Simulation summary

Formula	Symmetry	System	Theory	Remark	Result	experiment
Sc2PSb	P63/mmc	-	SCAN	-	density of states within about 0.2 eV of the Fermi level 0.285 states/eV per atom	-
ZrVS4	I-4, no. 82	-	DFT (r2SCAN)	-	density 2.774 g/cm³; mean distance to the nearest neighbour 2.247 Å; lattice constant a 5.605 Å; lattice constant c 10.30 Å; mean distance from the Zr site to its 4 nearest neighbours 2.429 Å	-
ordered Pt2AuIn0.5Ga0.5	P4/mmm, no. 123	-	PET-MAD-S 1.6 (machine-learned potential)	without LO-TO splitting	highest zone-center phonon frequency 221 cm⁻¹	-
Co7Pt	P-6m2, no. 187	-	hybrid DFT (HSE06)	-	net magnetic moment 1.77 μB per atom	-
InNi6Sb	P4/mmm, no. 123	-	PET-OMat-S (machine-learned potential)	-	shear modulus (Hill average) 73.32 GPa; Young's modulus (Hill average) 192.0 GPa; elastic constant C11 237.0 GPa; elastic constant C12 135.6 GPa; elastic constant C13 131.8 GPa; elastic constant C33 237.0 GPa	-
ZnAg2SiO4	Pc, no. 7	-	DFT (PBEsol)	-	volume 12.8 Å³ per atom	volume 12.98 Å³/atom (diffraction)
Al2NiNd	Cmcm, no. 63	-	PET-OMat-S (machine-learned potential)	-	volume 19.1 Å³ per atom	-
IrGe	Pnma, no. 62	-	DFT (r2SCAN)	-	volume 15.6 Å³ per atom	volume 15.37 Å³/atom (diffraction)
Ni6PtCo	P-6m2, no. 187	-	HISS	-	net magnetic moment 0.97 μB per atom	-
ZnCuS2O8	C2/m, no. 12	+1.5% equibiaxial strain in (001)	SevenNet-l3i5 (machine-learned potential)	-	energy relative to the unstrained cell 2.167 meV/atom; mean in-plane stress, positive in tension 1.951 GPa	-
Ag5Pd4	C2/m, no. 12	-0.75% equibiaxial strain in (001)	EAM (force field)	-	volume 15.7 Å³ per atom	-
CdAsP	C2, no. 5	-	RPA@r2SCAN	-	formation energy -0.11 eV per atom	-
Sr2PtCoSi2	P-4m2	-	DFT (r2SCAN)	-	formation energy -0.62 eV per atom	-
Ni8As2P	C2/m, no. 12	+1.6% equibiaxial strain in (001)	DFT (PBEsol)	-	volume 11.4 Å³ per atom	-
Mo9TiZr2	Immm, no. 71	-	DFT (r2SCAN)	-	calculated band gap 0.00 eV	-
B7NP6	I-4m2	+3% biaxial strain in the (001) plane	DFT (r2SCAN)	-	strain normal to the (001) plane -1.294 %	-